First-principles data

HSE06 gives cubic KTO a volume of 12.7 Å³/atom. Measurements on it find a volume of 12.69 Å³/atom (298 K, diffraction). r2SCAN gives YTiPt (space group #129) a volume of 21.5 Å³/atom. PBEsol gives CsYCdBr6 (space group #149) a volume of 39.6 Å³/atom. PET-OMat-S+D3(BJ) (machine-learned potential) predicts that Sr2SSe (space group #123) (-2.25% biaxial strain in the (110) plane) has a volume of 27.4 Å³/atom. HSE06 predicts that beta-CuCNS (space group #160) has a volume of 17.9 Å³/atom. As measured, CuCNS (Pbca) has a volume of 16.53 Å³/atom (diffraction). PET-OMAD-S (machine-learned potential) gives indium(III) phosphate (space group #141) a volume of 11.1 Å³/atom. In the lab, InPO4 (Cmcm) shows a volume of 11.75 Å³/atom (diffraction). PBEsol gives Ga4P3As (space group P-43m) a volume of 20.7 Å³/atom. HSE06 predicts that kesterite CZTSe (space group #82) (+0.5% biaxial strain in the (100) plane) has a volume of 23.5 Å³/atom. Measurements on unstrained Cu2ZnSnSe4 (I-42m) find a volume of 22.93 Å³/atom (diffraction).